CsNO3 (P31): theory against experiment

Bulk modulus: calculated: r2SCAN+rVV10 25 GPa; DFT (r2SCAN) 20.7 GPa | experiment: 19.2 GPa
Volume: calculated: DFT (PBEsol) 17.31 Å³/atom; AM05 18.68 Å³/atom; PET-MAD (a learned potential that was trained on r2SCAN), at its own relaxed structure and not DFT's 17.7 Å³/atom; vdW-DF2 18.47 Å³/atom; DFT (LDA) 15.61 Å³/atom; hybrid DFT (HSE06) 18.51 Å³/atom; PBE0 18.47 Å³/atom; DFT (r2SCAN) 17.56 Å³/atom; DFT (PBE) 19.13 Å³/atom; RPBE 22.13 Å³/atom; PBE+D3 18.15 Å³/atom; r2SCANh 17.49 Å³/atom; r2SCAN+D3 17.2 Å³/atom; r2SCAN0 17.4 Å³/atom | experiment: 17.70 Å³/atom (diffraction)
Density: calculated: DFT (r2SCAN) 3.69 g/cm³; r2SCAN+rVV10 3.85 g/cm³ | experiment: 3.66 g/cm³ (298 K)